[HSE06] ordered Hf₀.₇₅Zr₀.₂₅O₂ (space group P2/m, #10): calculated largest E_g near the Fermi energy = 5.454 eV, calculated energy of the lowest unoccupied state relative to the highest occupied state = 5.454 eV
[PBE] ordered Mg₀.₅Zn₀.₅O (space group P4/mmm, #123), neutral oxygen vacancy (next to 2 Mg and 4 Zn), 32-atom supercell at +3% (001) epitaxial strain: calculated largest E_g near the Fermi energy = 1.690 eV, calculated energy of the lowest unoccupied state relative to the highest occupied state = 1.690 eV; vs lab value: Mg0.5Zn0.5O (alloy): band gap 4.5 eV (film)
[HSE06] LiBaP (space group P-62m, #189), selenium substitutional on phosphorus (next to 6 Ba and 3 Li), x_Se = 16.7% (remark: doubtful: the moment doesn't fit the electron count, so bands are partly filled on this k-mesh): calculated largest E_g near the Fermi energy = 1.070 eV, calculated energy of the lowest unoccupied state relative to the highest occupied state = 0.000 eV, M_tot per cell = 0.750 μ_B, max. atomic spin moment m_s = 0.042 μ_B
[r2SCAN+rVV10] MoSSe (space group P3m1, #156): calculated largest E_g near the Fermi energy = 0.637 eV, calculated energy of the lowest unoccupied state relative to the highest occupied state = 0.637 eV; vs lab value: MoSSe (P3m1): optical gap 1.68 eV (film, 1 layer, photoluminescence)